First-principles data

| compound | space group | case | method | remark | result | expt. |
|---|---|---|---|---|---|---|
| Ge2SiC | Pmm2 | - | r2SCAN | - | density of states within about 0.2 eV of the Fermi level 0.204 states/eV per atom; mean Fermi velocity 9.515 10⁵ m/s; Drude plasma energy (mean over directions) 5.835 eV; resistivity times mean free path, ρλ (mean over directions) 15.17 10⁻¹⁶ Ω m² | - |
| Ag$_2$Sc$_2$S$_3$Se | C2, #5 | - | r2SCAN | without LO-TO splitting | highest zone-center phonon frequency 350 cm⁻¹ | - |
| ZrNbMoIr | F$\bar{4}$3m, #216 | - | MACE-MPA-0 (machine-learned potential) | - | bulk modulus 232 GPa | - |
| scandium orthoarsenate | Pbcn, #60 | - | PBEsol | - | hole mass (harmonic mean over directions) 3.619 m_e; shear modulus (Hill average) 58.91 GPa; Young's modulus (Hill average) 157.0 GPa; highest zone-centre vibration of the computed cell 826.9 cm⁻¹; Poisson's ratio (Hill average) 0.333; longitudinal speed of sound in a polycrystal 7.001 km/s | - |
| ScAlN$_2$ | I4$_1$/amd, #141 | biaxially strained by -3% in the (110) plane | Hartree-Fock | - | theoretical band gap 9.2 eV | - |
| B$_3$P$_2$Sb | Imm2, #44 | uniaxially strained by +1.2% along [100] | r2SCAN | - | theoretical band gap 0.7 eV | - |
| lead bromide chloride | P2$_1$/m, #11 | - | r²SCAN+rVV10 | - | density 5.820 g/cm³; mean distance to the nearest neighbour 2.947 Å; mean distance from Cl to its 3 nearest neighbours 2.992 Å | - |
| GaAl$_2$BP$_4$ | P3m1, #156 | - | PET-OMAD-S (machine-learned potential) | without LO-TO splitting | highest zone-center phonon frequency 690 cm⁻¹ | - |
| Sr$_2$Si$_3$Al | P$\bar{6}$m2, #187 | at the lattice parameters of Sr$_2$Ga$_3$Al | HISS | - | theoretical band gap 0.0 eV | - |
| Ga$_3$Al$_2$N$_3$As$_2$ | R3m, #160 | - | r²SCAN+rVV10+SOC | - | density of states within about 0.2 eV of the Fermi level 0.102 states/eV per atom | - |
| β-NbNO | - | biaxially strained by +1.5% in the (010) plane | r2SCAN | - | lattice constant a 5.056 Å; lattice constant b 4.991 Å; lattice constant c 5.274 Å; density 6.222 g/cm³; mean distance to the nearest neighbour 2.004 Å; shortest distance from N to its first shell of neighbours 2.045 Å | NbNO (P21/c): a = 4.97, b = 5.033, c = 5.193 Å (298 K, X-ray diffraction, on the paper's own axes) |
| MoGe | P213 | - | HSE06 | without LO-TO splitting | highest zone-center phonon frequency 312 cm⁻¹ | - |
| Cu$_2$ZnGeTe$_4$ | I$\bar{4}$, #82 | uniaxially strained by +2% along [100] | r2SCAN | - | volume 27 Å³ per atom | - |
| costibite (cobalt sulfoantimonide) | - | - | HSE06 | - | volume 17 Å³ per atom | volume = 17.15 Å³/atom (diffraction) |
| Y$_6$Al$_2$C | Fm$\bar{3}$m, #225 | - | PBEsol | - | volume 24 Å³ per atom | - |
| Sr4As2ClBr | P2/m | - | HISS | - | theoretical band gap 2.2 eV | - |
| COTe | R3m, #160 | - | DSH | - | theoretical smallest direct gap 5.694 eV | - |
| Ti$_3$NbMoAl | I4/mmm, #139 | - | r2SCAN | - | density of states within about 0.4 eV of the Fermi level 1.194 states/eV per atom | - |
| Ta3Ru4Cu | Pmmm | - | r2SCAN | - | density of states within about 0.2 eV of the Fermi level 0.289 states/eV per atom | - |
| Cs$_2$KRbPt$_2$C$_4$ | Cm, #8 | biaxially strained by -1% in the (010) plane | PBEsol | - | energy relative to the unstrained cell 2.948 meV/atom; mean in-plane stress, positive in tension -1.813 GPa | - |
| LiScNiSi | F-43m | +2.4% biaxial strain in the (001) plane, other dimensions held | r2SCAN | - | energy relative to the unstrained cell 12.31 meV/atom; mean in-plane stress, positive in tension 5.922 GPa | - |
| La$_4$NiPt$_3$Si$_4$ | C2, #5 | - | vdW-DF3-opt2 | - | density of states within about 0.4 eV of the Fermi level 0.699 states/eV per atom | - |
| Sn$_3$Ge$_3$Se$_3$STe$_2$ | Cm, #8 | - | PBEsol | doubtful: the cells may differ in a second way, such as a distortion that only some of them made, so their differences needn't come from the stated change | lattice constant a 18.25 Å; β of the conventional cell 104.3 ° | - |
| NbSi$_5$Mo$_2$Ru$_4$ | I4/mmm, #139 | - | PET-OMAD-S (machine-learned potential) | - | bulk modulus 245 GPa | - |
| fergusonite lanthanum orthoniobate | - | biaxially strained by +2.4% in the (001) plane | HLE17 | - | theoretical band gap 3.1 eV | unstrained LaNbO4 (monoclinic fergusonite, C2/c): band gap = 4.35 eV (powder, UV-vis diffuse reflectance) |
| 10H-carborundum | P3m1, #156 | - | TASK | - | theoretical band gap 2.7 eV | SiC (6H, P63mc): band gap = 3.03 eV (0 K, indirect) |
| Ca$_3$SeC$_3$ | Cmmm, #65 | - | vdW-DF-C09 | - | volume 21 Å³ per atom | - |
| Ga4BAs5 | R3m | - | HSE06 | - | mean electron effective mass 0.12 electron masses | - |
| TaNbMoP$_3$ | Cm, #8 | - | PBEsol | - | bulk modulus 215 GPa | - |
| RbSc$_2$Br$_7$ | Cmmm, #65 | - | r²SCAN+D3(BJ)-ATM | doubtful | hole mass (harmonic mean over directions) 1.509 m_e | - |
| AlLa$_3$Y$_2$ | P4/mmm, #123 | - | PBEsol | without LO-TO splitting | highest zone-center phonon frequency 209 cm⁻¹ | - |
| Hf$_3$Rh$_6$Zn$_2$Ga | Immm, #71 | - | TM | - | volume 15 Å³ per atom | - |